Simulation summary

GeSi$_{3}$O$_{8}$ (Pmmm) / GGA-PBE / volume: 8.6 Å³ per atom
VSnSe$_{4}$, 2D form / revPBE / density of states within about 0.2 eV of the Fermi level: 0.472 states/eV per atom / spin polarisation near the Fermi level: 60.22 % / largest spin moment on one atom: 0.896 μB
Mg3ZnSi2O8 (R-3m) / MACE-MPA-0 (machine-learned potential) / formation energy: -2.69 eV per atom
Al$_{4}$PSb$_{2}$As (Pm) / MACE-MPA-0 (machine-learned potential) / shear modulus (Hill average): 30.45 GPa / Young's modulus (Hill average): 79.16 GPa / Poisson's ratio (Hill average): 0.300 / Vickers hardness (empirical estimate): 4.598 GPa / longitudinal speed of sound in a polycrystal: 5.345 km/s / transverse speed of sound in a polycrystal: 2.858 km/s
PdNiGe$_{2}$ (Pmn2$_{1}$), uniaxial strain ∥ [010]: -2.4% / GGA-PBEsol / density of states within about 0.2 eV of the Fermi level: 0.311 states/eV per atom / uniaxial stress, positive in tension: -3.397 GPa
K4PtNiH4 (P4/mmm), -2% uniaxial strain along [110] / GGA-PBEsol / energy relative to the unstrained cell: 1.170 meV/atom / uniaxial stress, positive in tension: -0.897 GPa
Cd5Ga3 (Pmmm) / PBEsol+D3 (remark: doubtful) / density of states within about 0.2 eV of the Fermi level: 0.345 states/eV per atom
TiTaRu$_{2}$ (Fm$\bar{3}$m) / revPBE / volume: 15.5 Å³ per atom
hexagonal Co2Ge (P63/mmc) / GGA-PBEsol / density: 9.437 g/cm³ / mean distance to the nearest neighbour: 2.347 Å / lattice constant a: 3.958 Å / lattice constant c: 4.942 Å / mean distance from the Co site to its first shell of neighbours: 2.540 Å [measured: density = 8.91 g/cm³ (hexagonal), a = 3.92, c = 5 Å (NiAs type)]
Ni$_{2}$GeSi (Pmc2$_{1}$) / GGA-PBEsol / formation energy: -0.43 eV per atom
WFe (Cmmm), -1% uniaxial strain along [001] / EAM (force field) / volume: 13.8 Å³ per atom
HfGeO4 (I41/a), +4.5% shear strain between [100] and [001] / r²SCAN / mean distance to the nearest neighbour: 1.831 Å / shortest distance from Hf to its first shell of neighbours: 2.107 Å / longest distance from Hf to its first shell of neighbours: 2.312 Å
wurtzite zinc monoselenide, (10$\bar{1}$0)-plane biaxial strain: +2.4% / GGA-PBE / energy relative to the unstrained cell: 8.374 meV/atom / mean in-plane stress, positive in tension: 2.401 GPa
dibismuth tritelluride, 2D form, biaxially strained in plane by +0.75% / PET-OMAD-S (machine-learned potential) (remark: without LO-TO splitting) / highest zone-center phonon frequency: 149 cm⁻¹
CsF (F-43m) / B3PW91 / theoretical smallest direct gap: 7.593 eV
WMoN2 (P3m1) / MACE-MPA-0 (machine-learned potential) / lowest optical phonon at the zone centre (negative if imaginary): 82.77 cm⁻¹
Y$_{2}$PICl$_{2}$ (Pmmm) / BLYP (remark: doubtful: it includes the strain energy of another functional's geometry) / formation energy: -1.61 eV per atom
BaMg$_{2}$Bi$_{2}$ (P$\bar{3}$m1) / GW (G0W0@LDA) / theoretical band gap: 0.92 eV
lutetium orthoniobate (P$\bar{4}$m2) / GGA-PBE / volume: 11.5 Å³ per atom
D022 Pd$_{3}$Ta (I4/mmm) / MACE-MPA-0 (machine-learned potential) (remark: without LO-TO splitting) / highest zone-center phonon frequency: 190 cm⁻¹
4H-elemental silicon, (11$\bar{2}$0) in-plane biaxial strain of +3%, no out-of-plane cell relaxation / GFN1-xTB (tight binding) / hole mass (harmonic mean over directions): 0.397 m_e / energy relative to the unstrained cell: 21.76 meV/atom / mean in-plane stress, positive in tension: 4.727 GPa [measured: unstrained Si (phase not stated): hole mass = 0.16 m_e (lowest hole mass)]
GaAlO$_{3}$ (R3m) / HSE06@PBE / theoretical band gap: 3.64 eV [measured: GaAlO3 (alloy, R-3c): band gap = 6.45 eV (film, XPS energy-loss onset)]
Sc$_{7}$GaN$_{8}$ (Cmmm) / PET-OMAD-S (machine-learned potential) / bulk modulus: 191 GPa
BaTiGe (P4/nmm) / r²SCAN / density of states within about 0.2 eV of the Fermi level: 1.208 states/eV per atom